First-principles data

crystal	space group	case	functional	remark	result	expt.
orthorhombic iodine(I) fluoride (IF)	Cmcm, #63	-	RS-DDH+SOC	-	calculated smallest direct gap 3.316 eV	-
half-Heusler TiPtGe	F-43m	-	GW (G₀W₀@HSE06)	-	calculated smallest direct gap 2.360 eV	-
rhombohedral Mg4SSe2Te	R3m, #160	-	hybrid DFT (HSE06)	-	calculated smallest direct gap 2.341 eV; harmonic mean of the directional hole effective masses 0.487 mₑ	-
monoclinic HgGa2S2Se2	C2, #5	at 2 GPa	DFT (PBEsol)	-	calculated smallest direct gap 1.208 eV	-
rhombohedral lead zirconium oxide (PbZrO3)	R-3, #148	-	hybrid DFT (HSE06)	doubtful: it relaxed to a cell whose proportions differ from the given one's by over 8%	calculated smallest direct gap 4.919 eV	-
2H-aluminum monophosphide	-	+2% biaxial strain in the (0001) plane, other dimensions held	hybrid DFT (HSE06)	-	calculated smallest direct gap 2.980 eV	unstrained AlP (zincblende, F-43m): smallest direct gap = 3.63 eV (at zone centre, extrapolated to 0 K)
cubic monocalcium silicate perovskite	Pm-3m, #221	-	DSH	-	calculated smallest direct gap 8.368 eV	-
monoclinic In3YSb2Se6	Cm, #8	-	PBE0-1/3	-	calculated smallest direct gap 2.377 eV	-
monoclinic Se2S	C2, #5	-	HSE06+D3(BJ)	-	calculated smallest direct gap 2.319 eV	-
CsZnAs	C2/m	at 4 GPa	mBJ	-	calculated smallest direct gap 1.716 eV	-
tetragonal Ba2ZnO2ClBr	I4mm, #107	-	DFT-LDA	-	calculated smallest direct gap 2.647 eV	-
Zr2TiS3Se3	R3	-	HSEsol	-	calculated smallest direct gap 1.453 eV	-
hexagonal FrScSe2	P6_3/mmc, #194	-	hybrid DFT (HSE06)	-	calculated smallest direct gap 2.638 eV; Voigt–Reuss–Hill shear modulus 24.66 GPa; E_VRH 61.64 GPa; C11 72.20 GPa; C12 24.96 GPa; C13 21.97 GPa	-
trigonal K2Mg2Si2O7	P-31m, #162	at 3 GPa	SCAN0	-	calculated smallest direct gap 8.484 eV	-
Sn2Sc2Se5	P-3m1	-	r2SCAN+rVV10	doubtful: the gap is so narrow that the bands may be crossed or inverted	calculated smallest direct gap 0.690 eV	-
rhombohedral Cd2Hg2ZnS5	R3m, #160	+1.5% biaxial strain in the (0001) plane, other dimensions held	DD-RSH-CAM	-	calculated smallest direct gap 1.396 eV	-
trigonal AcHgO6I	P312, #149	-	DD-PBE0+SOC	-	calculated smallest direct gap 4.000 eV	-
LiF	P63/mmc	-	hybrid DFT (HSE06)	-	calculated smallest direct gap 9.881 eV	LiF (Fm-3m): band gap = 14.0 eV
trigonal ordered In0.25Al0.75As	P3m1, #156	-	TASK	-	calculated smallest direct gap 2.321 eV	-
tetragonal LaBi2O4Br	P4/mmm, #123	+1.6% uniaxial strain along [100]	DFT (PBEsol)	-	calculated smallest direct gap 1.562 eV	-
GaAl4BP6	Cm	-	DFT (PBEsol)	-	calculated smallest direct gap 0.989 eV	-
α-V2O5	Pmmn	-1.5% biaxial strain in the (100) plane	hybrid DFT (HSE06)	-	calculated smallest direct gap 3.624 eV	unstrained V2O5 (Pmmn): smallest direct gap = 2.3 eV (powder, diffuse reflectance)
monoclinic ordered Ga0.75Al0.25Sb	Pm, #6	-	hybrid DFT (HSE06)	-	calculated smallest direct gap 0.783 eV	-
HgMgSe2	Pmc21	+3.6% biaxial strain in the (001) plane, other dimensions held	hybrid DFT (HSE06)	-	calculated smallest direct gap 1.369 eV; strain energy 23.55 meV/atom; average in-plane stress (tensile positive) 3.486 GPa	-
monoclinic Ba2Ca2SiGeTe8	Pm, #6	-	DD-RSH-CAM	-	calculated smallest direct gap 1.692 eV	-
orthorhombic Cs2Pb2I2Cl3Br	Amm2, #38	+5.4% shear strain between [100] and [001]	hybrid DFT (HSE06)	-	calculated smallest direct gap 2.393 eV; strain energy 1.780 meV/atom; shear stress σs 0.253 GPa	-
Zr3Pd4Sb4	I-42m	-	hybrid DFT (HSE06)	-	calculated smallest direct gap 1.336 eV	-
BeZn3S2Se2	Cmm2	+1% biaxial strain in the (001) plane	hybrid DFT (HSE06)	-	calculated smallest direct gap 3.253 eV	-
orthorhombic Zr2TiPt3GeSi2	Imm2, #44	+1.5% shear strain between [010] and [001]	TASK	-	calculated smallest direct gap 1.720 eV	-
Cd2ZnS2Se	Imm2	-	DFT (r2SCAN)	-	calculated smallest direct gap 1.583 eV	-
Ge4S2SeTe	C2/m	on the lattice of Sn4S2SeTe	hybrid DFT (HSE06)	-	calculated smallest direct gap 0.638 eV	-
tetragonal Cu4TiTe4	I-42m, #121	+1.5% uniaxial strain along [110], other dimensions held	BLYP	-	calculated smallest direct gap 1.162 eV	-